{"formula": "Al3Sc2BN6", "sg": "Cm, No. 8", "xc": "PET-MAD-S 1.6 (machine-learned potential)", "lowest zone-center optical phonon frequency (negative if imaginary) [1/cm]": -382.2}
{"formula": "Al2GaInSb4", "sg": "P1, No. 1", "case": "P1 configuration, 54% heteroatomic pairs", "xc": "LAK", "remark": "doubtful: it includes the strain energy of another functional's geometry", "E_form [eV atom⁻¹]": -0.3}
{"formula": "Ti2PbCaO6", "sg": "I4mm, No. 107", "xc": "PBE", "remark": "without LO-TO splitting", "highest phonon wavenumber at q = 0 (without LO–TO splitting) [1/cm]": 803}
{"formula": "InSbSeTe2", "case": "two-dimensional crystal", "xc": "PBE", "nearest-neighbor distance averaged over all atoms [angstrom]": 2.949, "out-of-plane distance between the outermost atoms [angstrom]": 6.828, "unit-cell parameter a [angstrom]": 4.225, "⟨dNN⟩ (In site, 6-fold coordination) [angstrom]": 2.948}
{"formula": "B2 FeCo", "case": "ε_[111] = +2%, uniaxial", "xc": "PBEsol", "volume per atom [Å3/atom]": 11, "measured": "unstrained FeCo (Pm-3m): volume 11.66 Å³/atom (diffraction)"}
{"formula": "CdCsN3O6", "sg": "R3, No. 146", "xc": "MACE-MPA-0+D3(BJ) (machine-learned potential)", "volume per atom [Å3/atom]": 15, "measured": "volume 14.77 Å³/atom (diffraction)"}
{"formula": "YCo2Si2", "sg": "I4/mmm", "xc": "LDA", "D(E) averaged from about 0.2 eV below to about 0.2 eV above EF [states/eV per atom]": 0.568}
{"formula": "SnSiO4", "sg": "P2, No. 3", "xc": "MS2", "remark": "doubtful: it includes the strain energy of another functional's geometry", "E_form [eV atom⁻¹]": -2.2}
{"formula": "Ta5C2N3", "sg": "R-3m, No. 166", "xc": "PBE", "remark": "doubtful", "D(E) averaged from about 0.2 eV below to about 0.2 eV above EF [states/eV per atom]": 0.358}
{"formula": "CrN (chromium mononitride)", "sg": "P63/mmc, No. 194", "xc": "vdW-DF-cx", "remark": "doubtful", "volume per atom [Å3/atom]": 8, "measured": "CrN (Fm-3m): volume 8.92 Å³/atom (diffraction)"}
{"formula": "ScInSe3", "sg": "R-3c, No. 167", "xc": "PBE", "theoretical density [g/cc]": 4.983, "nearest-neighbor distance averaged over all atoms [angstrom]": 2.600, "unit-cell parameter a [angstrom]": 6.970, "unit cell dimension c [angstrom]": 18.85, "⟨dNN⟩ (Sc site, 6-fold coordination) [angstrom]": 2.711}
{"formula": "WC (tungsten carbide)", "sg": "R3m, No. 160", "xc": "vdW-DF-C09", "D(E) averaged from about 0.2 eV below to about 0.2 eV above EF [states/eV per atom]": 0.421, "average electron speed at the Fermi level [10⁵ m/s]": 4.515}
{"formula": "BaCaAl7Ga", "sg": "P2", "case": "+1% biaxial strain in the (010) plane", "xc": "PBE", "volume per atom [Å3/atom]": 23}
{"formula": "MnO (manganese monoxide)", "sg": "I-4m2, No. 119", "xc": "HSE06", "total magnetic moment per atom [μB per atom]": 0.0}
{"formula": "Zn2CdSe3", "sg": "P3m1, No. 156", "case": "ε_[11-20] = +0.5%, uniaxial", "xc": "PBE", "directionally averaged hole effective mass (harmonic mean) [m_0]": 0.250, "E_strain [meV/atom]": 0.115, "uniaxial stress (+ tensile, − compressive) [GPa]": 0.281}
{"formula": "Cu3Ru", "sg": "R-3m, No. 166", "xc": "PBE", "D(E) averaged from about 0.2 eV below to about 0.2 eV above EF [states/eV per atom]": 0.767, "average electron speed at the Fermi level [10⁵ m/s]": 4.305}
{"formula": "Zn3CdS3Se", "sg": "Pm, No. 6", "case": "(001) in-plane biaxial strain of +1%", "xc": "PBEsol", "calculated Eg^dir [eV]": 1.478}
{"formula": "HfSi4Ge5", "sg": "I-4m2, No. 119", "xc": "r²SCAN", "volume per atom [Å3/atom]": 23}
{"formula": "GeSi2", "sg": "P-3m1", "case": "-2.4% biaxial strain in the (0001) plane", "xc": "r²SCAN", "calculated band gap Eg [eV]": 0.4}
{"formula": "BiK3Cl6", "sg": "Fm-3m, No. 225", "xc": "r²SCAN", "calculated band gap Eg [eV]": 4.5}
{"formula": "Ga4Mn", "sg": "Im-3m, No. 229", "xc": "PBE", "highest spin magnetic moment among all atomic sites [Bohr magnetons]": 1.212, "measured": "ordered moment 0.8 μB (for Mn, at 1.5 K, by neutron powder diffraction, on a polycrystal)"}
{"formula": "orthorhombic nickel germanide", "case": "+2% biaxial strain in (001), no Poisson relaxation", "xc": "LDA", "D(E) averaged from about 0.2 eV below to about 0.2 eV above EF [states/eV per atom]": 0.312}
{"formula": "P (phosphorus)", "sg": "Cmce, No. 64", "xc": "TPSS", "D(E) averaged from about 0.2 eV below to about 0.2 eV above EF [states/eV per atom]": 0.035}
{"formula": "InScO3", "sg": "P63/mmc", "xc": "PBEsol", "lowest zone-center optical phonon frequency (negative if imaginary) [1/cm]": 69.33}